First-principles data

CsRbO (F-43m)
functional: HSE06 hybrid DFT
theoretical band gap: 2.7 eV

MgZnO2 (R3m)
functional: LAK
theoretical band gap: 2.4 eV
expt.: Mg0.5Zn0.5O (alloy): band gap 4.5 eV (film, metastable solid solution)

LaGeN2F (Cmcm), -0.8% uniaxial strain along [100]
functional: DFT-LDA
theoretical band gap: 1.4 eV

monoclinic germanium arsenide
functional: HISS
theoretical band gap: 1.2 eV
expt.: band gap 0.8 eV (monoclinic layered, single crystal, 77 K, scanning tunnelling spectroscopy)

KPbIrH6 (P3m1)
functional: HSE06 hybrid DFT
theoretical band gap: 2.8 eV

Mg2Zn3Se5 (I-4m2)
functional: WC
theoretical band gap: 1.8 eV

BaSrScNbO6 (Cm)
functional: HSE06 hybrid DFT
theoretical band gap: 4.4 eV

Cu3Ir4Sn2 (P-3m1)
functional: HSE06 hybrid DFT
theoretical band gap: 0.0 eV